Computed values

Crystal, Symmetry, Case, experiment, Theory, Remark, Result
Ni12Mn3Mo, Im-3m, -, -, r2SCAN meta-GGA, -, largest atomic moment 3.66 μB; magnetisation 1.09 T; size of the spin polarisation at Fermi level 31 %; lead of parallel spins over the best other order 39 meV per magnetic atom
ZnMgO2, R-3m, -, -, HSE06 hybrid DFT, -, magnetic moment 0.00 μB/atom
Ni3PtSi4, P21/m, (012) surface, -, r2SCAN meta-GGA, "on (012), O next to Si, H to Pt", barrier to splitting adsorbed H2O in r2SCAN 0.33 eV; transition-state energy for splitting H2O in r2SCAN -0.354 eV
βII-lithium orthovanadate, -, -, "optical gap = 3.87 eV (single crystal, UV-visible transmission edge)", r2SCAN+rVV10, -, calculated band gap 4.45 eV
HfTeSe4, P2/m, -, -, HSE06+D3, -, magnetic moment 0.00 μB/atom
NaLiBi, Pmmn, -, -, r2SCAN+rVV10, -, shear modulus 19 GPa; Young's modulus 47 GPa
DyRhGa5, P4/mmm, (112) surface, -, r2SCAN meta-GGA, -, adsorption energy of whole H2O in r2SCAN -0.87 eV
AlBaBO4, Cm, -, -, DD-r2SCANH with spin-orbit coupling, -, excess of the least direct gap over the band gap by DD-r2SCANH 0.04 eV
PdCa7F16, R-3m, -, -, PBE0, the magnetic order is undecided, largest atomic moment 1.52 μB; magnetisation 0.07 T; lead of parallel spins over the best other order 0.0 meV per magnetic atom
GaZnPS, R3m, -, -, r2SCAN meta-GGA, -, calculated band gap 2.27 eV
Sr8Sb5I, I-4, -, -, r2SCAN+rVV10, -, density 4.79 g/cm³; energy above competing phases -31 meV/atom; cohesive energy 3.59 eV/atom
OsLuTm(100) surface, Pnma, -, -, r2SCAN meta-GGA, -, surface energy 1.25 J/m2